Crystal	Symmetry	System	Method	Calculated energy band gap [eV]	experiment
GaSnTe	R-3m	sheet, 2 layers	HSE06+D3(BJ)	0.00	-
titanium tungsten silicide Ti2WSi2	P4/mbm	-	HSE03	0.00	-
intermetallic Y5PdIn4(1 0 1) surface	P4/mmm	d_slab = 10.3 Å	HSE06	0.00	-
PdBiTe	P213	(001) surface, 10.0 Å film	optB88-vdW	0.00	bulk PdBiTe (cobaltite type, P213): band gap = 0 eV (a metal, no gap)
Ba6NO3F2	C2/m	-	r2SCAN	0.00	-
francium tin iodide Fr2SnI4	-	slab model of the (100) surface, thickness: approx. 12 Å, indexing: ordered cell	HSE06	1.87	-
Cs2SnCl2At2(1 0 0) surface	I4/mmm	d_slab = 8.3 Å	PBEsol	1.76	-
beryllium silver iodide BeAg2I4	I-42m	(1 0 1) facet, d_slab = 16.7 Å	r2SCAN	3.17	-
paramontroseite VO2(1 0 0) surface	-	d_slab = 18.5 Å	WC	0.00	bulk VO2 (monoclinic M1, P21/c): band gap = 0.6 eV
intermetallic Ca2Pt2Cd	Immm	-	HSE06	0.00	-
intermetallic TiNb3(1 1 0) surface	Fm-3m	d_slab = 13.8 Å	HSE06	0.00	-
intermetallic Ta2AuAl	-	slab model of the (110) surface, approx. thickness 8 Å, In instead of the outermost Al	r2SCAN	0.00	-
intermetallic W4Mo4Cr(1 1 0) surface	Fmmm	d_slab = 8.0 Å	HSE06	0.00	-
intermetallic SrMg2Y(1 1 0) surface	P4/mmm	d_slab = 5.6 Å	HSE06	0.00	-
magnesium scandium boride MgSc2B6	P6/mmm	(10-10) facet, d_slab = 18.6 Å	PBEsol	0.00	-
TlInB2O6	R-3	-	r2SCAN	2.12	-